| formula | space group | method | result | experiment |
|---|---|---|---|---|
| MgCdZnO3 | P3m1 | RPBE | calculated widest gap near the Fermi level 0.392 eV; calculated gap between filled and empty levels 0.392 eV | - |
| calcite-type nickelous carbonate | - | HSE06 | calculated widest gap near the Fermi level 5.166 eV; calculated gap between filled and empty levels 5.166 eV; largest spin moment on one atom 1.751 μB | ordered moment 1.9 μB (for Ni, at 4.5 K, by neutron diffraction, on a powder) |